Computed values

r2SCAN+rVV10 run on Pb₂NaKBr₆ [R3, No. 146], neutral antisite sodium on the lead sublattice (site 1 of 2), 30-atom cell, from the pure elements (remark: doubtful: it includes the strain energy of another functional's geometry) finished: formation enthalpy = 0.16 eV
DFT-r2SCAN run on Co₃RhMn₄ [I4/mmm, No. 139], (100)-oriented surface, 4.0 Å film finished: net spin moment = 2.94 μ_B/atom
DFT-PBEsol run on cubic gallium antimonide, silicon dopant on an antimony site, 1 in 16 (remark: doubtful) finished: substitutional energy = 0.47 eV
DFT-HSE06 run on AgAlO₂ (silver aluminate) [Pna2₁, No. 33], iron dopant on an aluminum site, 1 in 8 finished: calculated largest energy gap near the Fermi level = 2.318 eV, calculated HOMO-LUMO energy gap ΔEHL = 2.318 eV, net spin magnetization integrated over the cell = 5 Bohr magnetons, maximum local spin moment = 4.127 Bohr magnetons [experiment: undoped AgAlO2 (Pna21): band gap = 2.83 eV]
DFT-r2SCAN run on V₂Sc [I4/mmm, No. 139], (110)-oriented surface, 6.7 Å film finished: DOS within ~0.2 eV of EF = 1.441 states/eV per atom
DFT-PBEsol run on Sc₆As₂S [C2/m, No. 12], (110)-oriented surface, 14.1 Å film finished: workfunction = 3.41 eV
DFT-r2SCAN run on In₃Pt₂Ca₃ [P-62m, No. 189], (10-10)-oriented surface, 12.7 Å film finished: surface energy = 0.91 J/m^2
DFT-r2SCAN run on CaSb₂F₁₂, neutral fluorine-site vacancy (site 5 of 6) in a sheet, 30-atom cell, from the pure elements (remark: doubtful: it includes the strain energy of another functional's geometry) finished: formation enthalpy = 3.85 eV
r2SCAN+rVV10 run on CoIr₂ [C2/m, No. 12], (100)-oriented surface, 4.7 Å film finished: workfunction = 5.11 eV
DFT-PBEsol run on Pd₉Ca₂Sb₄ [P-3m1, No. 164], neutral palladium self-interstitial, 45-atom cell, from the pure elements finished: formation enthalpy = -0.46 eV
DFT-r2SCAN run on AlCuMg₂ [P4mm, No. 99], calcium dopant on a magnesium site (next to 1 Al, 4 Cu and 8 Mg), 1 in 16 finished: substitutional energy = 0.21 eV
DFT-r2SCAN run on SnNbS₃Se [Ima2, No. 46] finished: E_f = -0.76 eV atom⁻¹
DFT-PBEsol run on In₇Rh₄Y₃ [P-1, No. 2] finished: DOS within ~0.4 eV of EF = 0.560 states/eV per atom
optPBE-vdW run on MnLiPO₅ [P-1, No. 2], silicon dopant on a phosphorus site, 1 in 4 finished: net spin magnetization integrated over the cell = 1 Bohr magnetons, maximum local spin moment = 2.502 Bohr magnetons
GAM run on MnCo3Ga4 [P4/mmm] (remark: doubtful: the cells may be in different spin or electronic states, so their differences needn't come from the stated change) finished: DOS within ~0.4 eV of EF = 0.651 states/eV per atom, spin polarization near the Fermi level = -15.26 %
DFT-HSE06 run on Ru₆WTi₅, (001)-cut slab, about 13 Å thick ({110} on the underlying cubic axes) (remark: doubtful: this k-mesh is coarse for a metal) finished: workfunction = 4.72 eV
optB88-vdW run on Al₅Rh₄Ru [P4/mmm, No. 123], (110)-oriented surface, 6.3 Å film finished: DOS within ~0.2 eV of EF = 0.549 states/eV per atom
SevenNet-l3i5+D3(BJ) (machine-learned potential) run on AgLaCaTe₃ [P2₁/m, No. 11] (remark: without LO-TO splitting) finished: top zone-centre optical mode = 184 cm⁻¹
DFT-r2SCAN run on V₃Ag₂S₆Te [P-62m, No. 189], nitrogen dopant on a sulfur site (4-fold site), 16.7% N finished: lattice constant a = 5.452 Å, c-axis lattice parameter = 7.934 Å, mean dopant-site bond length (CN = 4) = 2.063 Å, change in cell volume per atom = -4.168 %
DFT-PBEsol run on GaHfSc₂, (110)-cut slab, about 9 Å thick (on the ordered crystal's own axes) finished: workfunction = 3.72 eV
DFT-HSE06 run on GaPdSc [Pnma, No. 62], (001)-oriented surface, 3.7 Å film finished: calculated band gap = 0.00 eV
DFT-HSE06 run on InPd₆Ti [P4/mmm, No. 123], neutral palladium-site vacancy (next to 2 In, 8 Pd and 2 Ti), 32-atom cell finished: DOS within ~0.4 eV of EF = 0.227 states/eV per atom
DFT-r2SCAN run on Pt2Te3 [R-3c] finished: DOS within ~0.4 eV of EF = 0.464 states/eV per atom
DFT-r2SCAN run on NiCaSb₂ [P4/nmm, No. 129], (100)-oriented surface, 4.3 Å film finished: calculated band gap = 0.00 eV